Calculated properties

## Si3C [R-3m]
DFT-r2SCAN results
lowest Γ-point phonon frequency excluding acoustic modes (imaginary reported as negative): 94.09 1/cm

## ZnK4Sb2 [R-3m], +2% biaxial strain in the (10-10) plane
DFT-PBEsol results
remark: doubtful
static dielectric constant: 9.1

## GaY [Cmcm], on the lattice of YSi
DFT-r2SCAN results
lowest Γ-point phonon frequency excluding acoustic modes (imaginary reported as negative): 103.6 1/cm

## Ag5Pt2 [C2/m]
EAM (force field) results
remark: without LO-TO splitting
ω_max(Γ): 185 1/cm

## Bi2AuGa [R3m]
vdW-DF3-opt1 results
heat of formation: 0.18 eV per atom

## Pb2Tl2S3 [C2/m], -1% biaxial strain in the (001) plane
vdW-DF-cx results
theoretical Eg (direct): 0.885 eV

## Zr2Mg3 [R-3m], +2% biaxial strain in the (0001) plane
DFT-r2SCAN results
theoretical energy gap: 0.00 eV

## Sn2CdPb2S5 [R-3m], -1.5% biaxial strain in the (0001) plane
DFT-PBEsol results
lowest Γ-point phonon frequency excluding acoustic modes (imaginary reported as negative): 40.15 1/cm

## Cu3Ag2 [C2/m]
DFT-PBEsol results
electrical resistivity at 300 K: 2.1 μΩ·cm

## GePtO4 [P2/m]
MACE-MPA-0 (machine-learned potential) results
remark: doubtful
heat of formation: -1.14 eV per atom

## Ga2CuLaCd [I-4m2]
MACE-MPA-0 (machine-learned potential) results
lowest Γ-point phonon frequency excluding acoustic modes (imaginary reported as negative): 45.88 1/cm

## Cd4K2RbCsAs4 [C2/m], +1.2% uniaxial strain along [001]
DFT-PBEsol results
lowest Γ-point phonon frequency excluding acoustic modes (imaginary reported as negative): 33.77 1/cm

## rhombohedral double perovskite TaBiBa2O6, at 10 GPa
DFT-PBEsol results
theoretical energy gap: 2.24 eV
expt.: TaBiBa2O6 (R-3): band gap 3.2 eV (film, 40 nm, optical absorption)

## AlVNb [Imma]
DFT-PBEsol results
V/N: 15.2 Å^3/atom

## Pd3Au [I4/mmm]
DFT-r2SCAN results
V/N: 15.6 Å^3/atom

## Sn2AgYS4 [P2/m], -1% uniaxial strain along [001]
DFT-r2SCAN results
strain energy: 0.540 meV per atom
uniaxial stress (+ tensile, − compressive): -0.744 GPa

## La3InS [Pm-3m]
DFT-PBEsol results
V/N: 32.1 Å^3/atom

## SnInPd6 [Fm-3m]
DFT-r2SCAN results
total EPC strength λ: 0.326
electronic mean free path at T = 300 K: 7.930 nm

## BiScSe3 [P2_1/m]
DFT-HSE06 results
theoretical Eg (direct): 1.754 eV

## CaLiN [Pnma]
DFT-PBEsol results
lowest Γ-point phonon frequency excluding acoustic modes (imaginary reported as negative): 128.7 1/cm
average lattice thermal conductivity at 300 K: 8.442 W/mK
directionally averaged lattice thermal conductivity at 300 K without isotope scattering: 8.570 W/mK

## MgCd2HgSe4 [P3m1]
DFT-r2SCAN results
V/N: 28.4 Å^3/atom

## Zn5MgSe2Te4 [P3m1]
PET-OMAD-S (machine-learned potential) results
V/N: 26.8 Å^3/atom

## Cu7Ge [Fm-3m], +1.5% shear strain between [110] and [001]
DFT-PBEsol results
total EPC strength λ: 0.183
electronic mean free path at T = 300 K: 20.44 nm

## AlGaIn2Sb3As [P1]
DFT-r2SCAN results
effective mass of electrons: 0.04 m_e

## Be4Se3O [P-43m]
DFT-PBEsol results
orientationally averaged effective hole mass (harmonic average): 0.459 m_e
Voigt–Reuss–Hill shear modulus: 65.81 GPa
Hill-averaged Young's modulus: 161.2 GPa
highest phonon frequency at q = 0 for the cell used in the calculation: 645.4 1/cm
mixing energy relative to BeSe and BeO in the F-43m structure: 250.9 meV per atom
VRH Poisson's ratio: 0.225

## V2CSb [P6_3/mmc]
DFT-PBEsol results
lowest Γ-point phonon frequency excluding acoustic modes (imaginary reported as negative): 73.75 1/cm

## SnInAg6 [P-6m2]
DFT-HSE06 results
DOS near EF (about ±0.2 eV): 0.273 states/eV per atom

## PbZnF6 [R-3]
DFT-HSE06 results
theoretical Eg (direct): 4.190 eV

## tetragonal silver gallium disulfide, +1.5% uniaxial strain along [001]
DFT-r2SCAN results
strain energy: 0.500 meV per atom
uniaxial stress (+ tensile, − compressive): 0.506 GPa

## InPt5 [P-62m], +0.8% biaxial strain in the (0001) plane
DFT-r2SCAN results
V/N: 16.1 Å^3/atom

## Au4Cr [C2/m], +3% biaxial strain in the (001) plane
DFT-HSE06 results
magnetization M: 0.00 Bohr magnetons per atom

## Co4Cr [I4/m]
rVV10 results
remark: doubtful
DOS near EF (about ±0.4 eV): 1.479 states/eV per atom
spin polarisation near the Fermi level: -34.18 %
largest atomic spin magnetic moment: 1.274 Bohr magnetons